In the lab, GaS (P63/mmc) shows an ionisation energy of 6.5 eV (ultraviolet photoemission in ultrahigh vacuum). hybrid DFT (HSE06) predicts that a nanosheet of hexagonal GaS (1 layer) has an ionization potential of 6.86 eV.